monoclinic FeAsO4 (P21/c): theory against experiment

Formation energy
- calculated, DFT-HSE06: -1.47 eV/atom
- calculated, DFT-r2SCAN: -1.46 eV/atom
- calculated, r²SCAN+U: -1.54 eV/atom
- calculated, r²SCAN+rVV10: -1.498 eV/atom
- experiment: -899 kJ/mol, or -1.553 eV/atom (formation enthalpy, 298.15 K, calorimetry)

Volume
- calculated, DFT-HSE06: 12.66 Å³/atom
- calculated, r²SCAN+U: 12.54 Å³/atom
- calculated, r²SCAN+rVV10: 12.32 Å³/atom
- calculated, DFT-r2SCAN: 12.54 Å³/atom
- experiment: 12.36 Å³/atom (diffraction)

Density
- calculated, DFT-HSE06: 4.26 g/cm³
- calculated, r²SCAN+U: 4.3 g/cm³
- calculated, DFT-r2SCAN: 4.3 g/cm³
- calculated, r²SCAN+rVV10: 4.37 g/cm³
- experiment: 4.32 g/cm³ (monoclinic, single crystal, specific gravity)